Computed values

Experiment gives Cd2 I1 P3 (C2/c) a band gap of 1.74 eV (powder). Calculations on Cd2 I1 P3 (space group C2/c, monoclinic) with DFT-PBE yield a theoretical energy band gap of 1.07 eV.
Calculations on a (10-10) surface slab of Ga1 N3 Sc2 (film thickness ~8 Å, {211}-oriented with respect to the parent cubic axes, Bi in place of the outermost Sc) with WC (remark: doubtful: the gap is so narrow that the bands may be crossed or inverted) yield a theoretical energy band gap of 0.14 eV.
Calculations on a (11-20) film of Ti (about 7 Å thick, with Al for the outermost Ti) with DFT-PBE yield a theoretical energy band gap of 0.00 eV.
Calculations on an atomically thin sheet of Bi1 Sb1 Se3 (space group R3m, rhombohedral) (2L) with r²SCAN+rVV10 yield a theoretical energy band gap of 0.54 eV.
Calculations on Al2 Nb1 O8 Ta1 (space group Cm, monoclinic) with DFT-PBEsol yield a theoretical energy band gap of 3.68 eV.
Calculations on the (010) facet of Sr2PbO4-type Cd2SnO4 (5.0 Å thick) with DFT-PBEsol yield a theoretical energy band gap of 0.92 eV.
Calculations on Mg4 O5 Zn1 (space group I4/mmm, tetragonal) with DFT-PBEsol yield a theoretical energy band gap of 2.68 eV.
When Hf1 O4 Ti1 (orthorhombic, Pbcn) is measured, the optical gap is 3.42 eV (nanostructure, nanocrystalline sputtered film, allowed indirect transition, optical transmission). Calculations on Hf1 O4 Ti1 (space group P-421m, tetragonal) with hybrid DFT (HSE06) yield a theoretical energy band gap of 3.84 eV.
Experiment gives bulk AlSb (zincblende, F-43m) a band gap of 1.58 eV (300 K). With RPBE, we obtain for the (110) facet of cubic AlSb (13.1 Å thick) a theoretical energy band gap of 0.71 eV.
When InSe (gamma, layered, R3m) is measured, the optical gap is 1.9 eV (few layers, 2 layers, photoluminescence). With HSE06@PBE, we obtain for an atomically thin sheet of monoclinic InSe (4L) a theoretical energy band gap of 1.83 eV.
When S1 Se1 Sn1 (alloy, P-3m1) is measured, the band gap is 1.59 eV (nanostructure, diffuse reflectance). Calculations on an atomically thin sheet of S1 Se1 Sn1 (space group Cm, monoclinic) (1-layer-thick film) with HSE06@PBE yield a theoretical energy band gap of 1.61 eV.
Experiment gives bulk CuAlTe2 (I-42d) a band gap of 2.06 eV (approximate). Calculations on the (110) facet of chalcopyrite CuAlTe2 (8.5 Å thick) with hybrid DFT (HSE06) yield a theoretical energy band gap of 1.60 eV.
With RPBE, we obtain for a (100) surface slab of Ir1 O2 (around 11 angstroms thick, outermost oxygen swapped out for selenium) a theoretical energy band gap of 0.00 eV.
Calculations on an atomically thin sheet of O2 W1 (space group R3m, rhombohedral) (4L) with DFT-PBE yield a theoretical energy band gap of 1.10 eV.
Calculations on the (11-20) facet of Cd1 Mg1 O3 Zn1 (space group P3m1, trigonal) (9.4 Å thick) with DFT (LDA) yield a theoretical energy band gap of 0.70 eV.
As measured, WTe2 (1T', 6-layer polytype) has a band gap of 0.06 eV (quantum spin Hall monolayer on bilayer graphene/6H-SiC, ARPES). Calculations on an atomically thin sheet of 2H-WTe2 (4L) with SCAN yield a theoretical energy band gap of 0.95 eV.
Measurements on bulk GeO2 (rutile, P42/mnm) find a band gap of 4.68 eV (10 K, optical absorption). Calculations on the (100) facet of rutile GeO2 (space group P42/mnm, tetragonal) (6.6 Å thick) with HSE03 yield a theoretical energy band gap of 3.76 eV.
With TPSS, we obtain for Cl6 Cs2 Pb1 Sn1 (space group P4/mmm, tetragonal) a theoretical energy band gap of 1.54 eV.
With DFT (r2SCAN), we obtain for an atomically thin sheet of S1 Sb1 Sc1 Te2 a theoretical energy band gap of 0.97 eV.
Measurements on Al0.5In0.5N (alloy, wurtzite, P63mc) find an optical gap of 2.56 eV (film, sputtered on sapphire, degenerate n-type 10^20-10^21 cm-3, Burstein-Moss shifted). With HSE06@PBE, we obtain for the (11-20) facet of Al1 In1 N2 (space group R3m, rhombohedral) (6.6 Å thick) a theoretical energy band gap of 2.03 eV.
With DFT-PBEsol, we obtain for the (110) facet of Co1 Fe1 Pt2 (space group Pmmm, orthorhombic) (8.8 Å thick) a theoretical energy band gap of 0.00 eV.
Calculations on the (11-20) facet of Al1 As3 Ga4 P2 (space group R3m, rhombohedral) (5.9 Å thick) with DFT (r2SCAN) yield a theoretical energy band gap of 0.48 eV.
Calculations on Al1 As6 Ga3 In2 (space group P31m, trigonal) with HSE06@PBE yield a theoretical energy band gap of 0.76 eV.
With DFT-PBE, we obtain for a (110) surface slab of Rh (around 13 angstroms thick, outermost rhodium swapped out for nickel) a theoretical energy band gap of 0.00 eV.